PBEsol predicts that the (100) surface of cubic GeTe (Fm-3m) (18.0 Å film) has an ionization potential (IP) of 4.33 eV. PBE predicts that a sheet of Bi3SbTe6 has an ionization potential (IP) of 5.10 eV. HSE06@PBE predicts that a two-dimensional crystal of WMoS₂Se₂ (Cm) (1 ML) has an ionization potential (IP) of 5.65 eV. PBE predicts that a (0001)-oriented alpha-quartz silicon(IV) oxide surface (P3₁21) (thickness t = 10.9 Å) has an ionization potential (IP) of 8.36 eV. Measurements on SiO2 (amorphous) find an ionisation energy of 9.4 eV. PBE predicts that a (111) slab of Sr₂FeH₆ (strontium iron hydride) (Fm3̄m) (thickness t = 12.9 Å) (remark: doubtful) has an ionization potential (IP) of 2.39 eV. vdW-DF-C09 predicts that a (112̄0)-oriented InAlSbAs surface (P3m1) (thickness t = 10.9 Å) has an ionization potential (IP) of 4.95 eV. LDA gives a sheet of r-BN (R3m) (5 layers) (remark: doubtful) an ionization potential (IP) of 5.55 eV. PBE predicts that a sheet of 2H-WS2 (P63/mmc) (4 layers) has an ionization potential (IP) of 5.16 eV. Measurements on WS2 (R3m) find an ionisation energy of 5.74 eV (film, 1 layer).